Calculations on H2MnPCO6 [C2/m] with hybrid DFT (HSE06) yield a lattice constant a of 6.075 Å, a lattice constant b of 15.08 Å and a lattice constant c of 5.508 Å.
In experiments on FeSi2 (Cmce), a = 9.879, b = 7.801, c = 7.837 Å (polycrystal, 295 K, powder X-ray diffraction, on the paper's own axes). Calculations on FeSi2 [Cmce] with DFT (r2SCAN) yield a lattice constant a of 9.819 Å, a lattice constant b of 7.703 Å and a lattice constant c of 7.754 Å.
Calculations on CrNb2Ta2C5 [R-3m] with DFT (r2SCAN) yield a lattice constant a of 3.150 Å and a lattice constant c of 37.70 Å.
Calculations on LaRb3Cl6 [C2/m] with hybrid DFT (HSE06) yield a lattice constant a of 13.87 Å, a lattice constant b of 8.181 Å, a lattice constant c of 8.117 Å, a density of 2.641 g/cm³, a mean distance to the nearest neighbour of 2.936 Å and a β of the conventional cell of 123.9 °.
Calculations on Ag5Cu3 [Pmm2] with DFT (r2SCAN) yield a lattice constant a of 2.867 Å, a lattice constant b of 5.789 Å, a lattice constant c of 7.316 Å, a density of 9.984 g/cm³, a mean distance to the nearest neighbour of 2.632 Å and a mean distance from Cu to its 11 nearest neighbours of 2.677 Å.
With DFT (r2SCAN), we obtain for a Ge_Ga center (site 3 of 3) in a sheet of ordered In0.25Ga0.75Se (1 out of 12) a lattice constant a of 3.856 Å, a lattice constant b of 6.646 Å, a height between the outermost atoms of 5.131 Å, a mean distance from the doped site to its 4 nearest neighbours of 2.544 Å and a change in area per atom of 0.634 %.
Calculations on AlInZn3Se6 [R3] with DFT (r2SCAN) yield a lattice constant a of 6.940 Å and a lattice constant c of 19.62 Å.
Calculations on TaMoS3Se [P-3m1] with r2SCAN+rVV10 yield a lattice constant a of 3.283 Å and a lattice constant c of 25.03 Å.
Calculations on a Cl_Se center (site 2 of 5) in ordered Ga0.5Al0.5Te0.375Se0.625 [P3m1] (1 out of 20) with r2SCAN+D3(BJ) yield a lattice constant a of 3.875 Å, a lattice constant c of 33.16 Å, a mean distance from the doped site to its 3 nearest neighbours of 2.713 Å and a change in volume per atom of -0.051 %.
With DFT (r2SCAN), we obtain for a Na_Si center in AlCo2Si2 [P-3m1] (dopant: Na, 25%) a lattice constant a of 3.891 Å, a lattice constant c of 5.486 Å, a mean distance from the doped site to its 11 nearest neighbours of 3.203 Å and a change in volume per atom of 19.56 %.
With DFT (r2SCAN), we obtain for RhBa2 [P-3m1] a lattice constant a of 4.505 Å, a lattice constant c of 7.453 Å, a density of 4.786 g/cm³, a mean distance to the nearest neighbour of 3.055 Å and a shortest distance between two atoms of 3.055 Å.
Calculations on SnPbLa2O6 [R3] with DFT (r2SCAN) yield a lattice constant a of 6.020 Å and a lattice constant c of 15.52 Å.
With hybrid DFT (HSE06), we obtain for a Ru_Ti center in beta-TiAl2O5 [Cmcm] (dopant: Ru, 25%) a lattice constant a of 3.611 Å, a lattice constant b of 9.359 Å, a lattice constant c of 9.630 Å, a mean distance from the doped site to its 6 nearest neighbours of 1.979 Å and a change in volume per atom of 0.689 %.
Calculations on ordered Ge0.625Si0.375 [Amm2] with DFT (r2SCAN) yield a lattice constant a of 3.950 Å, a lattice constant b of 7.886 Å and a lattice constant c of 11.14 Å.
Calculations on In2AlN2As [Imm2] with DFT (r2SCAN) yield a lattice constant a of 3.687 Å, a lattice constant b of 10.59 Å and a lattice constant c of 5.292 Å.
With DFT (r2SCAN), we obtain for ordered Si0.5Ge0.5 [Pmma] a lattice constant a of 3.925 Å, a lattice constant b of 3.929 Å and a lattice constant c of 16.64 Å.